Benchmark for BaAl2O4 (P6322)

Lattice constant c. Measurements give 8.777 Å (diffraction), 8.794 Å (X-ray powder diffraction) and 8.79 Å (hexagonal P6_322). Calculations give 8.894 Å with r²SCAN and 8.885 Å with HSE06.

Lattice constant a. Measurements give 5.224 Å, 5.227 Å (diffraction) and 5.22 Å (H2_8). Calculations give 5.208 Å with HSE06 and 5.204 Å with r²SCAN.

Volume. Experiment gives 14.88 Å³/atom (diffraction) and 14.82 Å³/atom (diffraction). Calculations give 15.3 Å³/atom with GGA-PBE, 15.3 Å³/atom with optPBE-vdW, 15.27 Å³/atom with B3LYP+SOC, 14.9 Å³/atom with r²SCAN, 14.75 Å³/atom with GGA-PBEsol, 15.41 Å³/atom with SevenNet-0 (machine-learned potential), 14.78 Å³/atom with r²SCAN+D3(BJ)-ATM, 14.35 Å³/atom with LDA, 14.56 Å³/atom with PBEsol+D3(BJ), 14.73 Å³/atom with PET-MAD-S 1.6+D3(BJ) (machine-learned potential), 14.88 Å³/atom with PET-MAD-S 1.6 (machine-learned potential), 14.74 Å³/atom with r²SCAN+rVV10, 14.85 Å³/atom with PET-OMAD-S (machine-learned potential) and 14.91 Å³/atom with HSE06.